Calculated properties

Compound; Symmetry; System; Method; Remark; net spin moment [μ_B/atom]; expt.
HfCo4Pt; No. 216; -; r2SCAN meta-GGA; -; 1.13; -
FeCoNi2; No. 123; -2% (001) biaxial strain; DFT-LDA; -; 1.27; -
Na2Rh; No. 225; pressurized to 1 GPa; r2SCAN meta-GGA; -; 0.34; -
La2Cr2O3Se2; No. 139; lattice fixed to that of La2Cr2O3S2; r²SCAN+SOC; -; 0.89; -
FeB-type manganese monoboride; No. 62; -2% (100) biaxial strain; HSE06 hybrid DFT; -; 1.50; unstrained MnB (Pnma): saturation moment per atom 0.92 μB (10 K, vibrating sample magnetometry)
MnGeN2 (manganese germanium nitride); No. 194; -; r2SCAN meta-GGA; -; 0.71; -
TiCu7; No. 225; lattice fixed to that of TiIr7; WC; doubtful; 0.10; -
MoRu; No. 221; -; DFT-LDA; doubtful; 0.00; -